Simulation summary

PBE predicts that Sn<sub>4</sub>MnRb (Pnma) has a largest spin moment on one atom of 3.150 μB.
HSE06@PBE gives NbAgO<sub>3</sub> (R-3) a calculated smallest direct gap of 4.108 eV. Measurements on NbAgO3 (Pbcm) find a band gap of 2.8 eV (polycrystal, UV-vis absorption).
PBE gives Zr<sub>3</sub>HfO<sub>8</sub> (P-42m) (-1% biaxial strain in the (110) plane) an electron effective mass of 0.80 electron masses.
LDA predicts that bcc Sn (Im-3m) has a density of states within about 0.4 eV of the Fermi level of 0.559 states/eV per atom.
PBE0@PBE gives Ga<sub>4</sub>NP<sub>3</sub> (P-4m2) (+6.75% shear strain between [100] and [001]) a calculated band gap of 1.79 eV.
PBE predicts that GaCuBTe<sub>4</sub> (I-4) (-3% uniaxial strain along [001], other dimensions held) has a density of states within about 0.2 eV of the Fermi level of 0.400 states/eV per atom, an energy relative to the unstrained cell of 4.401 meV/atom and a uniaxial stress, positive in tension of -1.734 GPa.
PBE gives In2Ga5AlN8 (P3m1) an electron effective mass of 0.12 electron masses.
rev-vdW-DF2 predicts that SnZnGe<sub>2</sub>O<sub>4</sub> (Cm) has a hole mass (harmonic mean over directions) of 1.598 m_e.
PBE+D4 predicts that cubic SrF<sub>2</sub> (at 4 GPa) (remark: without LO-TO splitting) has a highest zone-center phonon of 303 cm⁻¹. Experiment gives SrF2 (fluorite, Fm-3m) at ambient pressure a highest zone-centre phonon of 383 cm⁻¹ (300 K).
PET-OMAD-S+D3(BJ) (machine-learned potential) predicts that InCuCl<sub>4</sub> (P2/m) (at 2 GPa) has a volume of 19.8 Å³ per atom.
rigid-ion Morse (force field) gives SnO2 (P42/nmc) a lowest optical phonon at the zone centre (negative if imaginary) of 76.79 cm⁻¹.
r2SCAN gives Al<sub>2</sub>PAs (R3m) (+2.4% biaxial strain in the (0001) plane) an energy relative to the unstrained cell of 13.88 meV/atom and a mean in-plane stress, positive in tension of 4.144 GPa.
MACE-MPA-0 (machine-learned potential) gives BaSnTe2 (R-3m) a formation energy of -1.00 eV per atom.
LDA predicts that Ni<sub>2</sub>CoFe (Pmm2) has a density of states within about 0.2 eV of the Fermi level of 0.811 states/eV per atom, a spin polarisation near the Fermi level of -55.88 % and a largest spin moment on one atom of 2.713 μB.
PET-MAD-S 1.6 (machine-learned potential) predicts that Ta<sub>2</sub>AsP (Imm2) (+2.25% uniaxial strain along [100]) has a volume of 16.7 Å³ per atom.
r2SCAN+rVV10 gives GaBNSb (P3m1) a volume of 16.3 Å³ per atom.
LDA predicts that TiHf<sub>3</sub>O<sub>8</sub> (Amm2) (remark: doubtful) has an electron effective mass of 1.32 electron masses.
PBE gives AgAu2 (Cmcm) (+0.5% biaxial strain in the (001) plane) a lattice constant a of 4.193 Å, a lattice constant b of 12.43 Å, a lattice constant c of 4.127 Å, a density of 15.50 g/cm³, a mean distance to the nearest neighbour of 2.920 Å and a shortest distance from Ag to its first shell of neighbours of 2.926 Å.
Tersoff (force field) predicts that Si<sub>3</sub>C (R3m) has a lowest optical phonon at the zone centre (negative if imaginary) of 235.5 cm⁻¹.
PBE gives KLiTa2O6 (Pmm2) (-0.8% uniaxial strain along [010]) (remark: doubtful) a hole mass (harmonic mean over directions) of 1.775 m_e.
r2SCAN+D3(BJ) predicts that LuGaO<sub>3</sub> (Imm2) has a formation energy of -2.91 eV per atom.
PET-OMat-S (machine-learned potential) predicts that Al<sub>3</sub>PAs<sub>2</sub> (Cmc2<sub>1</sub>) has a lowest optical phonon at the zone centre (negative if imaginary) of 78.77 cm⁻¹.
LAK predicts that Hg2GeSe4 (I-4) (+1.5% biaxial strain in the (100) plane) has a calculated band gap of 0.98 eV. Measurements on unstrained Hg2GeSe4 (low-temperature tetragonal, I-4) find a band gap of 1.17 eV.
SevenNet-l3i5 (machine-learned potential) predicts that MgZn13 (Fm-3c) has a volume of 16.4 Å³ per atom.